DFT results

At the DFT (PBE) level, a sheet of FePS3 [C2/m] (1 layer) shows a net magnetization of 0.79 μ_B/atom.
At the DFT (PBEsol) level, ScInGaAlN₄ [P2/m, monoclinic] shows a cell length a of 5.290 Å, a lattice parameter b of 3.099 Å and a unit-cell edge length c of 5.349 Å.
At the MACE-MPA-0 (machine-learned potential) level, antifluorite K2O [Fm-3m] shows a volume of 23.0 Å³/atom. When it is measured, the volume is 22.22 Å³/atom (diffraction).
According to DFT (PBE), a neutral O vacancy (next to 1 Sn and 1 Zr) in Ba3ZrSnO7 [I4mm] (24-atom cell, from the pure elements) has a formation enthalpy of 4.35 eV.
According to r2SCAN meta-GGA, Hf2TaW2C5 [C2/m] has an average nearest-neighbor distance around W (CN = 6) of 2.235 Å.
At the DFT (PBE) level, the Ga₃AlN₄(010) surface [Cm, monoclinic] (6.3 Å film) (remark: doubtful: it includes the strain energy of another functional's geometry) shows a specific surface energy of 1.87 J/m2.
According to HSE06 hybrid DFT, the neutral Al vacancy (site 1 of 3) in Ga₃Al₃PSb₅ [P3m1, trigonal] (36-atom cell) (remark: doubtful: the step to a band edge, which was taken from another method's bands, may not hold here) has a calculated energy separation between the highest filled and lowest empty states of 0.000 eV.
At the DFT (PBE) level, Ta4Nb4C7P [Imm2] shows a ρ_calc of 10.30 g cm⁻³, a mean NN distance of 2.271 Å, a cell length a of 5.863 Å, a lattice parameter b of 6.203 Å, a unit-cell edge length c of 10.73 Å and an average nearest-neighbor distance around P (CN = 6) of 2.427 Å.
At the DFT (PBEsol) level, the Nb₂SC MAX phase(112̄0) surface (8.2 Å film) shows a near-Fermi-level density of states (DOS, window half-width ≈ 0.2 eV) of 0.535 states/eV per atom.
According to DFT (PBEsol), a Fe dopant on a Ni site (next to 6 Co and 6 Ni) in IrCo₂Ni [P3m1, trigonal] (25% Fe) has a cell length a of 2.584 Å, a unit-cell edge length c of 16.14 Å, a ⟨d_NN⟩ (dopant site, 12-fold coordination) of 2.523 Å and a volume change per atom of 0.206 %.
According to DFT (PBEsol), the neutral F vacancy (site 2 of 2) in ferruccite (NaBF₄) (36-atom cell) has an average outward relaxation of the first-neighbor shell around the defect of -0.063 Å and a maximum host-atom displacement Δr_max of 0.081 Å.
At the MACE-MPA-0 (machine-learned potential) level, the (110) surface of HgTe [F-43m] (13.8 Å film) shows a specific surface energy of 0.10 J/m2.
According to DFT (PBE), SnSi2Ge [P3m1] has an enthalpy of mixing ΔH_mix from the P3m1 end members SnGe₃ and SnSi₃ of 17.64 meV/atom.
According to r2SCAN0, the SrCu₂S₂(101) surface [I4/mmm, tetragonal] (10.7 Å film) has an electron affinity χ of 2.98 eV.
According to DFT (PBE), the NaCl-type HfC(001) surface (14.0 Å film) has a mean NN distance of 2.277 Å, a slab thickness between the outermost nuclei of 11.63 Å and a minimum interatomic distance of 2.219 Å.
According to DFT (PBEsol), the CaB₆(110) surface [Pm3̄m, cubic] (8.8 Å film) (remark: doubtful: it includes the strain energy of another functional's geometry) has a specific surface energy of 3.10 J/m2.